RPBE run on Al₂PSb [R3m], 0.5 GPa finished: calculated direct band gap = 0.376 eV
GW (G0W0@PBEsol) run on zinc-blende BeSe [F-43m], -2% strain applied along the [110] axis finished: calculated direct band gap = 5.630 eV [expt.: unstrained BeSe (zincblende, F-43m): smallest direct gap 5.5 eV (direct gap at zone centre)]
LDA run on Hf₂ZrBa₃O₉ [P4/mmm] finished: calculated direct band gap = 3.418 eV
GFN1-xTB (tight binding) run on Mo₃WS₈ [Imm2], +2.4% equibiaxial strain in (010) (remark: doubtful: it relaxed to a cell whose proportions differ from the given one's by over 8%) finished: calculated direct band gap = 1.004 eV
LAK run on Mo₂S₃Se [P3m1] finished: calculated direct band gap = 1.420 eV
PBEsol run on BiSbS₃, sheet finished: calculated direct band gap = 1.533 eV
PBEsol run on ZnCaRb₂F₆ [P4/mmm] finished: calculated direct band gap = 5.733 eV
HSE06 run on BAlP₂ [P-4m2] finished: calculated direct band gap = 1.590 eV
PBEsol run on AlScN₂ [P3m1], keeping the InAlN₂ lattice finished: calculated direct band gap = 2.990 eV
PBEsol run on AlN, sheet finished: calculated direct band gap = 3.668 eV
PBE+D3(BJ) run on LiCH₃O₃ [Pna2₁] finished: calculated direct band gap = 5.272 eV
PBEsol run on TaYO₄ [P-4m2], 4 GPa finished: calculated direct band gap = 2.807 eV [expt.: TaYO4 (C2/c) at ambient pressure: optical gap 5.0 eV (single crystal, absorption edge from Tauc plots of polarized transmittance)]
GW (G0W0@LDA) run on InI [Cmcm] finished: calculated direct band gap = 2.094 eV
PBEsol0 run on Pb2SnO4 [P42/mbc] finished: calculated direct band gap = 3.882 eV
PW91 run on wurtzite SiGe [P6₃mc] finished: calculated direct band gap = 0.419 eV
GW (G0W0@PBE) run on GaAl₃N₄ [Pm-3m], 16 GPa finished: calculated direct band gap = 4.068 eV [expt.: Al0.75Ga0.25N (alloy, wurtzite, P63mc): band gap 5.25 eV (film, 300 K, deep-UV photoluminescence)]
PBE run on NbTaAg₂O₆ [R3], -2% equibiaxial strain in (0001) finished: calculated direct band gap = 1.851 eV
LDA run on BeLiAgS₂ [I-4m2] finished: calculated direct band gap = 2.365 eV
HSE06@PBE run on corundum-type In₂S₃, +1.5% equibiaxial strain in (11-20) finished: calculated direct band gap = 1.505 eV [expt.: unstrained In2S3 (β, tetragonal, spinel type, I41/amd): smallest direct gap 2.03 eV]
HSE06@PBE run on orthorhombic InLiS₂, [100], [010] shear strain component = +0.75% finished: calculated direct band gap = 3.117 eV [expt.: unstrained InLiS2 (Pna21): band gap 3.54 eV (single crystal)]
LDA run on ScPb2NbO6 [Pmm2], +0.8% uniaxial strain along [010] finished: calculated direct band gap = 2.215 eV [expt.: unstrained ScPb2NbO6 (alloy, Pm-3m): band gap 3.2 eV (optical absorption edge)]
PBE run on SnTiSr₂O₆ [I4/m], -2.4% equibiaxial strain in (001) finished: calculated direct band gap = 3.128 eV
TASK run on GeSi4C5 [I-4m2], on the lattice of PbSi4C5 finished: calculated direct band gap = 2.333 eV
r2SCAN run on ideal β-cristobalite GeO₂ [Fd-3m] finished: calculated direct band gap = 3.652 eV [expt.: GeO2 (rutile, P42/mnm): band gap 4.68 eV]